Calculated properties

When the ordered Sc₀.₅In₀.₂₅Al₀.₂₅N(0 1 0) surface (C2/m) (6.4 Å film) is calculated with GGA-PBE, the electron affinity χ is 3.4 eV.
When the GaSc₂N₃(0 0 1) surface (I4/mmm) (19.7 Å film) is calculated with GGA-PBEsol, the electron affinity χ is 3.3 eV.
We ran GGA-PBEsol on the Sn₂PbBaO₆(1 0 0) surface (I4̄2m) (5.8 Å film) and found that its electron affinity χ is 3.1 eV.
We ran r²SCAN on the ordered In₀.₅Ga₀.₅P₀.₅As₀.₅(0 1 0) surface (Cm) (8.2 Å film) and found that its electron affinity χ is 3.7 eV.
We ran HSE06@PBE on the (010) surface of Ga2Al3P2As3 (Cm) (7.9 Å film) and found that its electron affinity χ is 3.9 eV.
As measured, GeSe (Pnma) has an electron affinity of 4.27 eV (ionisation energy less the band gap). We ran rev-vdW-DF2 on an atomically thin sheet of orthorhombic germanium selenide (4 layers) and found that its electron affinity χ is 3.9 eV.
We ran GGA-PBEsol on the ordered Ga₀.₄Al₀.₆P₀.₆As₀.₄(0 1 0) surface (Cm) (5.9 Å film) and found that its electron affinity χ is 5.1 eV.
When a sheet of HfSTe is calculated with rSCAN, the electron affinity χ is 4.7 eV.
When an atomically thin sheet of GeBi₂Te₄ (R3̄m) (1 layer) is calculated with rev-vdW-DF2, the electron affinity χ is 4.4 eV.
When the LuYLa₂O₆(112̄0) surface (P3m1) (5.7 Å film) is calculated with GGA-PBE, the electron affinity χ is 1.4 eV.
We ran r²SCAN on the (0 1 0) face of cadmium metavanadate (CdV₂O₆) (C2/m) (7.2 Å film) and found that its electron affinity χ is 4.7 eV.
When the (010) surface of In2GaAlSb4 (Cm) (4.5 Å film) is calculated with PW91, the electron affinity χ is 3.6 eV.
We ran r²SCAN on the ordered Si₀.₅Sn₀.₅(0001) surface (P6̄m2) (20.9 Å film, hydrogen-capped) and found that its electron affinity χ is 4.0 eV.
We ran LDA on the phenacite-type germanium nitride(0001) surface (7.7 Å film) and found that its electron affinity χ is 5.4 eV.
Experimentally, Si3N4 (amorphous) has an electron affinity of 2.1 eV. We ran GGA-PBEsol on the beta-silicon nitride(0001) surface (5.8 Å film) and found that its electron affinity χ is 3.9 eV.
When the (001) surface of monoclinic GaAlO3 (C2/m) (11.0 Å film) is calculated with SCAN, the electron affinity χ is 5.0 eV.